Computed values

Calculations on α-quartz SiO2 (space group P3221, No. 154) (-3.6% axial strain in the [0001] direction) with PBE+D3 yield a volume per atom of 12.3 Å³ per atom. Measurements on unstrained SiO2 (P3221) find a volume of 12.55 Å³/atom (diffraction).